Simulation summary

crystal	symmetry	system	theory	remark	ω_max(Γ) [cm-1]	observed
CsBaClBr2	No. 123	-	LDA	without LO-TO splitting	248	-
wurtzite LiBr	No. 186	under uniaxial strain of -1.5% in the [1-100] direction	PBEsol	without LO-TO splitting	337	LiBr (Fm-3m): highest zone-centre phonon = 171 cm⁻¹ (film, 295 K, far-infrared transmission minimum)
WTeO6	R-3	+3% biaxial strain in the (0001) plane, other dimensions held	PBE	without LO-TO splitting	920	-
Ta3MoSi4	No. 6	-	PET-OMat-S (machine-learned potential)	without LO-TO splitting	435	-
Mg3SSe2	No. 44	-	PBEsol	without LO-TO splitting	330	-
HfNiSi	No. 216	-	PBEsol	without LO-TO splitting	311	-
alpha′-Ag3In	-	-	optB88-vdW	without LO-TO splitting	152	-
ZrSi5N8	No. 166	-	GFN1-xTB (tight binding)	without LO-TO splitting	757	-
Ta2O5	No. 65	under uniaxial strain of -1.5% in the [100] direction	PET-OMAD-S (machine-learned potential)	without LO-TO splitting	838	-
ordered Hf0.5Zr0.5GeO4	No. 119	(001)-plane biaxial strain: -1.5%	PBEsol	without LO-TO splitting	915	-
ordered Cd0.2Mg0.8S0.6Se0.4	No. 160	-	PET-MAD-S 1.6 (machine-learned potential)	without LO-TO splitting	397	-
CsCdF2I	Pmmm	-	PBE+D3(BJ)	doubtful; without LO-TO splitting	335	-
GaAlO3	No. 221	-	PBE	without LO-TO splitting	799	-
Al2NP	No. 156	under uniaxial strain of +1.2% in the [1-100] direction	PW91	doubtful: the k-mesh, or the interpolation on it, may be too coarse; without LO-TO splitting	629	-
3C-SiC	No. 216	(001)-plane biaxial strain: +0.5%	PBEsol	without LO-TO splitting	781	unstrained SiC (3C (zinc blende), F-43m): highest zone-centre phonon = 797.5 cm⁻¹ (292 K, FTIR reflectance)
Ga2SiTe	No. 156	(0001)-plane biaxial strain: -1%	LDA	without LO-TO splitting	397	-
cubic perovskite CsPbF3	-	(001)-plane biaxial strain: -2%	WC	without LO-TO splitting	266	-
HfWTi2O8	No. 35	-	PET-OMat-S (machine-learned potential)	without LO-TO splitting	749	-
ordered Mg0.75Zn0.25O	No. 221	(001)-plane biaxial strain: +0.8%	PBE	without LO-TO splitting	513	-
zinc blende GaBi	-	-	PET-MAD-S 1.6 (machine-learned potential)	without LO-TO splitting	186	-
purple plague (AuAl2)	Fm-3m	-	BLYP	without LO-TO splitting	223	-
PbZnSe2	P63mc	-	r2SCAN	without LO-TO splitting	210	-
ordered Sc0.25Al0.75N	No. 221	-	PBE	without LO-TO splitting	687	-
InCu7O4	No. 10	-	SevenNet-0+D3(BJ) (machine-learned potential)	doubtful: it relaxed to a cell whose proportions differ from the given one's by over 8%; without LO-TO splitting	727	-